At the hybrid DFT (HSE06) level, orthorhombic Ta3Pb (space group Cmmm) (remark: doubtful) shows a theoretical band gap of 0.00 eV. As measured, Ta3Pb (Pm-3n) has a band gap of 0 eV (a metal, no gap).
At the HSE06+D3(BJ) level, rhombohedral ThOHBr (space group R-3m) shows a theoretical band gap of 4.58 eV.
According to LC-ωPBE, monoclinic B5P2AsBi2 (space group C2) (under 5 GPa) has a theoretical band gap of 5.70 eV.
At the r²SCANh+SOC level, PbGe2SSeTe (space group I4mm) shows a theoretical band gap of 0.62 eV.
According to hybrid DFT (HSE06), rhombohedral SrNiBr6 (space group R-3m) (remark: doubtful: it relaxed to a cell whose proportions differ from the given one's by over 8%) has a theoretical band gap of 0.97 eV.
According to hybrid DFT (HSE06), Y6Ge3Se2S (space group C2/m) (+0.75% biaxial strain in the (001) plane) has a theoretical band gap of 0.00 eV.
According to SCAN, orthorhombic Al3BAs4 (space group Pmm2) (keeping the Al3BP4 lattice) has a theoretical band gap of 0.89 eV.
According to DFT (PBEsol), orthorhombic Pb4SnS3Se2 (space group Imm2) (-2% (100) biaxial strain) has a theoretical band gap of 0.00 eV.
According to TM, PtAuAl2 (space group Fm-3m) has a theoretical band gap of 0.00 eV.
At the HSE06+D3(BJ) level, NbCdI4 (space group C2/m) (on the lattice of VCdI4) shows a theoretical band gap of 0.00 eV.
At the ωB97X level, orthorhombic Al2NP (space group Pmc21) (-3% (010) biaxial strain) shows a theoretical band gap of 6.08 eV.
According to HISS, tetragonal Fe8B3C (space group P422) has a theoretical band gap of 0.00 eV.
At the mTASK level, rhombohedral ordered Zn0.5Mg0.5Se0.25Te0.75 (space group R3m) (uniaxially strained by -2% along [11-20]) shows a theoretical band gap of 3.06 eV.
At the DFT (r2SCAN) level, ZnWO4 (space group I41/a) shows a theoretical band gap of 2.47 eV.
According to HISS, monoclinic ordered SrCaMgSb0.5As0.5P (space group Cm) has a theoretical band gap of 1.81 eV.
According to MS1, orthorhombic TaW5 (space group Cmmm) has a theoretical band gap of 0.00 eV.
According to M06-SX, IrLiIn2 (space group Fm-3m) has a theoretical band gap of 0.00 eV.
According to B3PW91, orthorhombic Sb2Se3 (space group Pnma) has a theoretical band gap of 1.95 eV. As measured, Sb2Se3 (Pnma) has a band gap of 1.2 eV (orthorhombic).
At the HISS+SOC level, monoclinic Al2S2Se (space group Cc) (keeping the Ga2S2Se lattice) shows a theoretical band gap of 4.51 eV.
According to GW (G0W0 from r²SCAN), monoclinic PbSb2O6 (space group C2/m) (keeping the PbV2O6 lattice) has a theoretical band gap of 2.28 eV. In experiments on unstrained PbSb2O6 (P-31m), the band gap is 3.54 eV (powder, UV-vis diffuse reflectance).
At the hybrid DFT (HSE06) level, trigonal Sc3GeTe2 (space group P-3m1) (keeping the Y3GeTe2 lattice) shows a theoretical band gap of 0.00 eV.
At the mBEEF level, RuRh2Pt (space group P4/mmm) shows a theoretical band gap of 0.00 eV.
According to r²SCAN+D4, trigonal Cs2ThI6 (space group P-3m1) has a theoretical band gap of 3.42 eV.
According to hybrid DFT (HSE06), tetragonal AlB2N2P (space group I-4m2) (under 10 GPa) has a theoretical band gap of 1.98 eV.